Calculations on L10 NiCu with GGA-PBEsol yield a B0 of 197 GPa.
With GGA-PBEsol, we obtain for wurtzite ZnSe (P6_3mc) a B0 of 66 GPa. As measured, ZnSe (F-43m) has a bulk modulus of 64.57 GPa.
With PET-OMAD-S (machine-learned potential), we obtain for LiIr (P-6m2) a B0 of 149 GPa.
Calculations on Ti2InB (P6_3/mmc) with MACE-MPA-0 (machine-learned potential) yield a B0 of 126 GPa.
With GGA-PBEsol, we obtain for Hf2MoC2N (I4mm) a B0 of 291 GPa.
With PET-OMAD-S (machine-learned potential), we obtain for CsLaS2 (R-3m) a B0 of 39 GPa.
Calculations on fcc Ag with GGA-PBEsol yield a B0 of 119 GPa. Experiment gives Ag (Fm-3m) a bulk modulus of 101.2 GPa (single crystal, from literature single-crystal elastic constants).
Calculations on B2 ScAg (Pm-3m) with PET-OMAD-S (machine-learned potential) yield a B0 of 85 GPa.
With GGA-PBEsol, we obtain for WZ InAs a B0 of 56 GPa. Experiment gives InAs (zincblende, F-43m) a bulk modulus of 60 GPa.
With GGA-PBEsol, we obtain for Y3ScB8 (P6/mmm) a B0 of 178 GPa.
With GGA-PBEsol, we obtain for HfTa3Al2C2 (P3m1) a B0 of 191 GPa.
With GGA-PBEsol, we obtain for zinc-blende CdSe (F-43m) a B0 of 53 GPa. In experiments on CdSe (P63mc), the bulk modulus is 53 GPa.
With GGA-PBEsol, we obtain for half-Heusler ZrCoSb (F-43m) a B0 of 150 GPa. In the lab, ZrCoSb (F-43m) shows a bulk modulus of 135 GPa.
Calculations on AgCuAl (P3m1) with GGA-PBEsol yield a B0 of 121 GPa.
Calculations on AlBP2 (R3m) with GGA-PBEsol yield a B0 of 108 GPa.
With GGA-PBEsol, we obtain for calcite-type CdCO3 a B0 of 103 GPa. In experiments on CdCO3 (R-3c), the bulk modulus is 98 GPa (powder, 295 K, X-ray P-V data to 7.3 GPa).
With GGA-PBEsol, we obtain for zinc-blende BP (+1% [111] uniaxial strain) a B0 of 164 GPa. Measurements on unstrained BP (F-43m) find a bulk modulus of 172 GPa.
With r²SCAN, we obtain for ZrTiN (Pmn2_1) a B0 of 194 GPa.
Calculations on InGaN2 (P3m1) with GGA-PBEsol yield a B0 of 156 GPa.
Calculations on NiAl3 (P-6m2) with PET-OMAD-S (machine-learned potential) yield a B0 of 108 GPa.
Calculations on TiSi3C4 (P-4m2) (-1% (001) biaxial strain) with GGA-PBEsol yield a B0 of 215 GPa.
Calculations on CaNi2As2 (I4/mmm) with PET-OMAD-S (machine-learned potential) yield a B0 of 93 GPa.
With GGA-PBEsol, we obtain for W2Al3 (I4/mmm) a B0 of 164 GPa.
Calculations on zinc-blende ZnO (under 10 GPa pressure) with GGA-PBEsol yield a B0 of 190 GPa. Experimentally, ZnO (wurtzite, P63mc) has a bulk modulus of 142.6 GPa (x-ray diffraction under pressure).